First-principles data

MnGe (P213), -1.5% uniaxial strain along [001] / r2SCAN / density of states within about 0.2 eV of the Fermi level 0.399 states/eV per atom / spin polarisation near the Fermi level -16.38 % / largest spin moment on one atom 2.489 μB; vs measured: unstrained MnGe (B20, P213): ordered moment 1.81 μB (for Mn, neutron powder diffraction)
Nb3TiC2Sn2 (P3m1) / PBEsol / elastic constant C33 265.4 GPa / elastic constant C44 107.2 GPa / Poisson's ratio (Hill average) 0.282 / longitudinal speed of sound in a polycrystal 5.851 km/s / transverse speed of sound in a polycrystal 3.222 km/s / elastic Debye temperature 430.9 K
pyrite-type PtN2, ε_biax = -0.8% in the (001) plane / TASK (remark: doubtful) / hole mass (harmonic mean over directions) 0.249 m_e
LaPS (Pnma), +1.5% uniaxial strain along [100] / HSE06 / lattice constant a 5.784 Å / lattice constant b 5.582 Å / lattice constant c 17.20 Å / density 4.832 g/cm³ / mean distance to the nearest neighbour 2.657 Å / shortest distance from S to its first shell of neighbours 2.872 Å
FeCo5Al4 (P4/mmm), pressure: 10 GPa / PET-OMat-S (machine-learned potential) / volume 11.0 Å³/atom
RbSnBi (P63mc) / SevenNet-0 (machine-learned potential) / formation energy -0.31 eV/atom
CoIrSb2O8 (P-1), ε_biax = +0.75% in the (010) plane / PBEsol / density of states within about 0.4 eV of the Fermi level 0.508 states/eV per atom / energy relative to the unstrained cell 0.641 meV/atom / mean in-plane stress, positive in tension 1.481 GPa
Gd2CuO4 (I4/mmm) / r2SCAN / volume 12.8 Å³/atom; vs measured: volume 12.85 Å³/atom (diffraction)
NbCrTi4Si2C8 (Pm) / r2SCAN / net magnetic moment 0.18 μB/atom
In3AlAs2Sb2 (Pmm2) / r2SCAN / formation energy -0.32 eV/atom
Ni5Ag3 (Fmmm), -3.6% uniaxial strain along [100], other dimensions held / PBEsol / net magnetic moment 0.25 μB/atom
MgPt4PdSb (P4/mmm) / r2SCAN / volume 16.9 Å³/atom
In2AlN2As (P3m1) / PET-OMat-S (machine-learned potential) / formation energy -0.15 eV/atom
Mn6NiBi2 (P-62m) / r2SCAN / lattice constant a 7.509 Å / lattice constant c 3.446 Å / density 7.956 g/cm³ / mean distance to the nearest neighbour 2.600 Å / shortest distance from Mn to its first shell of neighbours 2.469 Å / longest distance from Mn to its first shell of neighbours 2.548 Å
CClN (I4mm), pressure: 1.5 GPa / vdW-DF3-opt1 / volume 19.2 Å³/atom; vs measured: CClN (Pmmn) at ambient pressure: volume 21.63 Å³/atom (diffraction)
CaCdOS (P6_3mc), [0001] axis strained uniaxially by +1% / LDA / hole mass (harmonic mean over directions) 0.488 m_e
CS2 (P42/mnm) / rVV10 / elastic constant C33 11.25 GPa / elastic constant C44 3.30 GPa / Poisson's ratio (Hill average) 0.391
SnPb3 (Pmmn) / TPSS (remark: doubtful: it includes the strain energy of another functional's geometry) / formation energy 0.30 eV/atom
MnNiSn (F-43m) / MS-PBEl / volume 17.0 Å³/atom
Sc3InO (Pm-3m), +1.5% [111] uniaxial strain, lateral dimensions fixed / r2SCAN / density of states within about 0.2 eV of the Fermi level 0.683 states/eV per atom / energy relative to the unstrained cell 2.249 meV/atom / uniaxial stress, positive in tension 2.832 GPa
LuRhIn5 (P4/mmm) / r2SCAN / lowest optical phonon at the zone centre (negative if imaginary) 61.76 cm⁻¹ / reflectance at 589 nm 59.67 % / refractive index at 589 nm 3.206 / extinction coefficient at 589 nm 3.756 / refractive index at 193 nm 1.145 / extinction coefficient at 193 nm 2.227
Ca4Ir2RuPtN4 (Fmmm) / BLYP / density of states within about 0.4 eV of the Fermi level 0.331 states/eV per atom
Fe2Ir2Pd3 (R3m) / r2SCAN / net magnetic moment 1.08 μB/atom
C2H9N4O4As (Cc) / r²SCAN+D3(BJ) (remark: without LO-TO splitting) / highest zone-center phonon frequency 3561 cm-1